With DFT (PBEsol), we obtain for Ni6SbS2 in I4mm a volume per atom of 12.9 Å3/atom.

With revPBE, we obtain for ZrVSiN in R3m a density of electronic states g(E) within roughly 0.2 eV on either side of the Fermi level of 0.625 states/eV per atom and an average Fermi velocity of 3.294 10⁵ m/s.

With r2SCAN meta-GGA, we obtain for Mg3InAlO6 in R3m a hole effective mass (harmonic mean over directions) of 3.734 mₑ.

With DFT (PBEsol), we obtain for ZrTiN2 in P4/mmm (-0.5% biaxial strain in the (110) plane) an ε_zz (z normal to the (110) plane) of 0.183 %.

With DFT (PBEsol), we obtain for rock-salt InSb (+1.5% (001) biaxial strain, out-of-plane dimension fixed) (remark: without LO-TO splitting) a highest Γ-point phonon frequency of 112 1/cm. Measurements on unstrained InSb (F-43m) find a highest zone-centre phonon of 184.8 cm⁻¹.

With DFT (PBEsol), we obtain for HfZr₂TiO₈ in Pmm2 (at 12 GPa) a lattice parameter a of 3.495 angstrom, a b-axis lattice constant of 4.923 angstrom, a c-axis lattice parameter of 6.933 angstrom, a mass density of 7.474 g/cm^3, an average distance from each atom to its closest neighbor of 2.100 angstrom and a distance from oxygen to the closest atom in its first coordination shell of 2.060 angstrom.

Calculations on MoSSe in P6̄m2 (-1% uniaxial deformation along [112̄0]) with HSEsol yield a calculated energy band gap of 1.24 eV. When MoSSe (P3m1) is measured, the optical gap is 1.68 eV (film, 1 layer, photoluminescence).

Calculations on LaIr2Si2 in P4/nmm (+2% uniaxial strain along [001]) with DFT (PBEsol) yield a mean transverse strain ε_trans of -0.630 %.